Calculated properties

Task: estimate the r2SCAN result for the neutral O vacancy in Ba4Sn4O11 (barium tin oxide) in Amm2 (under oxygen-rich conditions).
Answer: E_form 3.1 eV

Q: What does HSE06 give for CuIn3Se5 (copper indium selenide) in P1?
A: The calculated minimum vertical gap between the valence and conduction bands is 1.18 eV and the calculated E_gap with SO coupling is 1.12 eV.
Measurements on CuIn3Se5 (phase not stated) find a band gap of 1.23 eV.

Q: What does DD-r²SCANH with spin-orbit coupling give for ordered Mg0.2Zn0.8S in P3m1?
A: The calculated band gap is 4.1 eV.

Q: What does r²SCAN+rVV10 give for EuGe2-type calcium disilicide (10-11)?
A: The surface formation energy is 0.9 J/m^2.

Task: estimate the r2SCAN result for Sn5As3O12F in P6_3/m.
Answer: crystal density 5.15 g/cm3, E_hull (compound itself excluded from the hull) 308 meV/atom and atomisation energy per atom 4.23 eV atom⁻¹

Q: What does r²SCANh give for Zn7Sn(O2)8 in R-3?
A: The calculated E_gap with SO coupling is 2.79 eV, the crystal density is 5.65 g/cm3 and the E_hull (compound itself excluded from the hull) is 432 meV/atom.

Q: What does r2SCAN give for CaCu4Ga2 intermetallic in I4/mmm?
A: The incompressibility is 99 GPa.

Q: What does r²SCAN+rVV10 give for the (100) face of Zr5S2 (zirconium sulfide) in C2/c?
A: The vacuum work function is 3.5 eV.

Q: What does r²SCAN+rVV10 give for Tl4SiS4 in Cc?
A: The calculated band gap is 2.1 eV.
In the lab, Tl4SiS4 (phase not stated) shows a band gap of 2.2 eV.

Q: What does PBEsol give for the (211) face of Y2MgGe2 (yttrium magnesium germanide) in P4/mbm?
A: The vacuum work function is 3.6 eV.

Q: What does r2SCAN give for RhNb15N16 in Fmm2 (no spin)?
A: The V/N is 11 Å3/atom.

Q: What does r2SCAN give for YCoOs in Imma?
A: The incompressibility is 155 GPa.

Q: What does r2SCAN give for the (100) surface of ScTi3N in Pm-3m?
A: The surface formation energy is 1.6 J/m^2.

Task: estimate the r²SCAN+rVV10 result for defect chalcopyrite zinc gallium telluride.
Answer: ionisation energy of a hydrogen-like donor 37.3 meV, donor Bohr radius 16.6 Å and static relative permittivity εr screening a point charge 11.6

Q: What does HSE06 give for HfTeO5 in C2/c?
A: The calculated minimum vertical gap between the valence and conduction bands is 4.07 eV.

Task: estimate the r2SCAN result for Hf6C5 (hafnium carbide) in C2/m.
Answer: crystal density 12.51 g/cm3, E_hull (compound itself excluded from the hull) -14 meV/atom, atomisation energy per atom 7.97 eV atom⁻¹ and total DOS at the Fermi energy 0.21 per eV per atom

Task: estimate the HSE06 with spin-orbit coupling result for Ca3In2O6 (calcium indium oxide) in Pmc2_1.
Answer: offset of the lowest direct bandgap above the fundamental bandgap (HSE06 hybrid functional with spin–orbit interaction) 0.00 eV and SOC-induced band gap narrowing (HSE06) 0.00 eV

Task: estimate the r²SCAN, Reuss's bound at 300 K result for Ti2GaN (titanium gallium nitride) in P6_3/mmc.
Answer: bulk modulus (Reuss bound) at 300 K calculated with r²SCAN 164.3 GPa
As measured, it has a bulk modulus of 189 GPa (powder, synchrotron XRD in a diamond anvil cell to 50 GPa).

Q: What does r2SCAN give for Ta4Fe3 intermetallic in P6/mmm?
A: The V/N is 15 Å3/atom.

Task: estimate the HSE06 result for CuInGeSe4 in I-4.
Answer: calculated band gap 1.6 eV
Experiment gives CuInGeSe4 (tetragonal) a band gap of 1.3 eV.

Q: What does r2SCAN give for the (001) surface of ScNbP in Pnma?
A: The surface formation energy is 1.9 J/m^2.

Q: What does RPBE against the same mixture relaxed again give for Sr4Pd5Zn3 intermetallic in P-6m2 (compare: mixture)?
A: The RPBE formation energy with respect to the mixture of competing phases is 42 meV/atom.

Q: What does r2SCAN give for CuAu2 intermetallic in I4/mmm?
A: The V/N is 16 Å3/atom.

Task: estimate the r²SCAN+U, scaled to measurement result for Mg2SnF6 (magnesium tin fluoride) in C2/c.
Answer: r2SCAN+U-derived photon energy of Mn(II) emission 2.09 eV